{"formula": "rhombohedral InGa2AlO6", "sg": "R3", "case": "-2.4% biaxial strain in the (0001) plane", "xc": "DFT (PBEsol)", "total energy per atom referenced to zero strain [meV/atom]": 17.10, "average in-plane stress (σ_xx + σ_yy)/2 (tensile > 0) [GPa]": -11.21}
{"formula": "cubic Cu7Ni", "sg": "Fm-3m", "xc": "PET-OMat-S (machine-learned potential)", "bulk elastic modulus [GPa]": 152}
{"formula": "Na2GeO3", "sg": "Cmc21", "xc": "r2SCAN meta-GGA", "remark": "doubtful", "reciprocal of the direction-averaged inverse hole effective mass [m0]": 3.392}
{"formula": "cubic diamond (C)", "xc": "CHGNet 0.3.0 (machine-learned potential)", "estimated Vickers hardness (empirical correlation) [GPa]": 37.08, "polycrystalline longitudinal elastic wave velocity v_l [km/s]": 13.59, "S-wave velocity of the polycrystalline material [km/s]": 8.378, "Debye temperature from elastic wave velocities [K]": 1540, "experiment": "Knoop hardness 8000 kgf/mm² (diamond, natural), longitudinal speed of sound 18.2 km/s (diamond, 298 K), transverse speed of sound 12.35 km/s (295 K, Voigt-Reuss-Hill average of measured elastic constants), Debye temperature 1860 K (diamond)"}
{"formula": "rhombohedral CaZnPI", "sg": "R3m", "xc": "DFT (PBE)", "heat of formation [eV per atom]": -0.97}
{"formula": "MgAgSb", "sg": "F-43m", "case": "+2.4% biaxial strain in the (001) plane, other dimensions held", "xc": "DFT (PBEsol)", "avg. NN distance r_NN [angstrom]": 2.847, "minimum first-shell distance around Sb [angstrom]": 2.847, "maximum distance from Sb to its first-shell neighbors [angstrom]": 2.847}
{"formula": "cubic Be2Ge", "sg": "Fm-3m", "case": "+0.75% biaxial strain in the (110) plane", "xc": "DFT (PBEsol)", "theoretical bandgap energy [eV]": 0.00}
{"formula": "tetragonal Pb2ZrTiO6", "sg": "P4mm", "xc": "HSE06 hybrid DFT", "theoretical minimum direct energy gap [eV]": 3.277}